Simulation summary

| Crystal | Space group | Case | Functional | Remark | Result | lab value |
|---|---|---|---|---|---|---|
| La4YIn5 (110) | P4/mmm | film thickness 10.8 Å | PBEsol | - | γ_surf 0.9 J/m2 | - |
| Nb3Co8Al | Pmmm | - | SevenNet-0 (machine-learned potential) | - | atomic volume 12 Å³/atom | - |
| orthorhombic AgCNS | Pnnm | substitutional germanium impurity at the sulfur site (Ge_S), 1 in every 8 substituted | HSE06 | - | theoretical maximum gap around the Fermi energy 1.294 eV | AgCNS (C2/c): band gap 3.4 eV (powder, nanostructure, diffuse reflectance) |
| BaLaTe2 (11-20) | R-3m | film thickness 11.6 Å | rMS-RPBEl | doubtful: it includes the strain energy of another functional's geometry | γ_surf 0.5 J/m2 | - |
| molybdenum diarsenide (MoAs2) | C2/m | (010) face, film thickness 6.6 Å | PBEsol | - | γ_surf 1.6 J/m2 | - |
| WMnPd14 | P4/mmm | neutral manganese on the palladium site (Mn_Pd) (site 1 of 5), pure-element reservoirs, 32-atom supercell | PBEsol | - | ΔE_f -0.7 eV | - |
| Sc3Al5Ir4Co2Ni2 | Pm | - | r2SCAN | - | atomic volume 14 Å³/atom | - |
| Al4Ga3B3P8As2 | Cm | - | MACE-MPA-0 (machine-learned potential) | - | formation energy from the elements -0.3 eV/atom | - |
| Fe4Pd3Ni (010) | C2/m | film thickness 6.8 Å | HSE06 | - | net magnetic moment μ 1.9 μB per atom | - |
| Rh2ZnB (110) | Cmcm | film thickness 11.2 Å | HISS | doubtful: it includes the strain energy of another functional's geometry | γ_surf 2.1 J/m2 | - |
| ordered Sr2Si0.5Ge0.5O4 | F222 | - | PBEsol | doubtful | harmonic average of the effective mass of holes over crystal directions 2.171 m_0 | - |
| ordered Hf0.2Zr0.8Se2 | C2/m | isolated sheet, thickness of 2 layers | SCAN+rVV10 | - | electron affinity χ 5.2 eV | - |
| calcium ruthenium trioxide (CaRuO3) | Cmcm | - | MS2 | doubtful: the cells may be in different spin or electronic states, so their differences needn't come from the stated change | electronic DOS in a window of about ±0.4 eV centered on the Fermi energy 0.593 states/eV per atom | - |
| UAg2Tl2Se4 (010) | C2/m | film thickness 4.2 Å | BEEF-vdW | - | theoretical E_gap 0.4 eV | - |
| ordered Fr2Sb0.5As2.5 | Cm | - | HSE06 | - | atomic volume 45 Å³/atom | - |
| ordered Hf0.75Ti0.25S0.75Se1.25 | - | isolated sheet | r2SCAN | - | electron affinity χ 5.4 eV | - |